DFT results

- monoclinic Ag3Cd in C2/m: RPA@r2SCAN formation energy -0.1 eV per atom
- MgIn2SnO6 in P-3m1: evGW0@r2SCAN onset of strong absorption (10 per μm) 3.579 eV, reflectance at 589 nm 12.17 %, refractive index at 589 nm 2.056, extinction coefficient at 589 nm 0.155, refractive index at 193 nm 1.956, extinction coefficient at 193 nm 0.536
- tetragonal Al2Fe2Ir2TiZr in P-4m2: PET-OMat-S (machine-learned potential) elastic constant C44 101.2 GPa, Poisson's ratio (Hill average) 0.275, longitudinal speed of sound in a polycrystal 5.732 km/s, transverse speed of sound in a polycrystal 3.195 km/s, elastic Debye temperature 437.6 K
- monoclinic O4PtSn in P2/m: PBEsol electron effective mass 3.43 electron masses
- tetragonal AgPd8 in I4/mmm: PET-OMat-S (machine-learned potential) formation energy 0.0 eV per atom
- rhombohedral FeIn2O6Sn in R-3, AFM stacking of FM (10-11) layers: HSE06 density of states within about 0.4 eV of the Fermi level 0.134 states/eV per atom, largest spin moment on one atom 3.572 μB
- Co3Ni in I4/mmm: r2SCAN volume 11 Å³ per atom
- monoclinic Co3Ni4Pt in P2/m: PBEsol+DMFT calculated band gap 0.0 eV
- tetragonal CuGa3 in P4_2/mnm: HSE06 density of states within about 0.4 eV of the Fermi level 0.345 states/eV per atom
- Nb2Re2S5Te3 in P3m1: r2SCAN+rVV10 density of states within about 0.4 eV of the Fermi level 0.740 states/eV per atom
- MnSTe in F-43m: r2SCAN volume 19 Å³ per atom
- monoclinic Bi2La2SSc4 in Cm: r2SCAN volume 27 Å³ per atom
- BaBi2Al2O7 in R32: r2SCAN-L calculated smallest direct gap 3.537 eV
- orthorhombic NOSb in I2_12_12_1: r2SCAN-L hole mass (harmonic mean over directions) 2.819 m_e
- HfZrSe6 in Pm, on the lattice of HfZrS6: rev-vdW-DF2 density of states within about 0.2 eV of the Fermi level 0.269 states/eV per atom
- tetragonal Sc2W in I4/mmm: r2SCAN volume 21 Å³ per atom
- MgZn5S6 in C222, -2% uniaxial strain along [001]: PBEsol volume 20 Å³ per atom
- trigonal Al5As4InP2 in P3m1, under 2 GPa: LDA volume 22 Å³ per atom
- orthorhombic CdPb3SSe3 in Immm, Imm2 chemical order, 42% hetero-pairs: LDA (VWN) (remark: doubtful: it includes the strain energy of another functional's geometry) energy relative to the Amm2 order -0.588 meV/atom
- rhombohedral BiCaLaO6Zr in R3: vdW-DF-cx (remark: doubtful: it includes the strain energy of another functional's geometry) formation energy -3.0 eV per atom
- monoclinic AmBr2 in P2_1/c: PBEsol+U+SOC largest spin moment on one atom 6.833 μB, largest orbital moment on one atom, in size 0.157 μB
- C8H6Se2 in P21/c: SOGGA11 (remark: doubtful: it includes the strain energy of another functional's geometry) formation energy 0.2 eV per atom
- orthorhombic Cd3STe2 in Imm2: LDA (remark: doubtful: it includes the strain energy of another functional's geometry) formation energy -0.4 eV per atom
- antifluorite Mg2Si: PET-OMat-S (machine-learned potential) (remark: without LO-TO splitting) highest zone-center phonon 277 cm⁻¹; vs expt.: highest zone-centre phonon 267 cm⁻¹ (at 300 K)
- tetragonal As3Cu4MnY2 in P-4m2: SevenNet-l3i5 (machine-learned potential) (remark: without LO-TO splitting) highest zone-center phonon 232 cm⁻¹
- CdI2-type FeBr2 in P-3m1, spins 120° spiral: rVV10 density of states within about 0.4 eV of the Fermi level 0.970 states/eV per atom, largest spin moment on one atom 3.404 μB, energy relative to the parallel start 71.79 meV per Fe atom; vs expt.: FeBr2 (P-3m1): ordered moment 4.2 μB (for Fe, 4.2 K)
- tetragonal CrFe2Ru in P4/mmm, [110] axis strained uniaxially by +2.4%: LDA (remark: doubtful) density of states within about 0.2 eV of the Fermi level 1.261 states/eV per atom, mean Fermi velocity 3.320 10⁵ m/s, spin polarisation near the Fermi level -28.36 %, largest spin moment on one atom 1.043 μB
- monoclinic Br2CaO6 in C2/c: TM volume 15 Å³ per atom
- triclinic C2ClNO in P-1: rev-vdW-DF2 (remark: doubtful) hole mass (harmonic mean over directions) 4.228 m_e
- orthorhombic AgInSe2 in Imma: PBEsol formation energy -0.3 eV per atom; vs expt.: AgInSe2 (I-42d): formation enthalpy -241.8 kJ/mol
- Lu4Pd5In in P4/mmm: PBEsol lowest optical phonon at the zone centre (negative if imaginary) 37.61 cm⁻¹
- trigonal MoS2Se2Te2W2 in P3m1, (0001) biaxial strain, ε = -3%: HSE06+D3(BJ) calculated band gap 0.3 eV